Calculated properties

We ran r2SCAN on ErReSi in Cmcm, #63 and found that its formation energy is -0.6 eV/atom.
We ran PBE on FeAl in Pm-3m and found that its volume is 12 Å³/atom. In experiments on it, the volume is 12.32 Å³/atom (diffraction).
When EuHf(BO3)2 in R-3 is calculated with r²SCAN+U, with Eu²⁺ and U = 5 eV, the position of the lowest empty 4f level by r2SCAN+U is 13.1 eV and the position of the highest filled 4f level by r2SCAN+U is 2.3 eV.
When BaNb4O6 in P4/mmm, #123 is calculated with r2SCAN, the volume is 13 Å³/atom.